DFT results

iron disilicide (FeSi2) (P42/mnm, no. 136)
functional: evGW0@r2SCAN
calculated minimum direct energy gap: 1.003 eV
experimental value: FeSi2 (beta-FeSi2, Cmce): smallest direct gap 0.89 eV (single crystal, 80 K, photoconductivity)

TaWS2Se2 (P3m1), +1% biaxial strain in the (0001) plane
functional: r2SCAN+D3(BJ)
lowest optical phonon frequency at Γ (imaginary shown as negative): 20.71 1/cm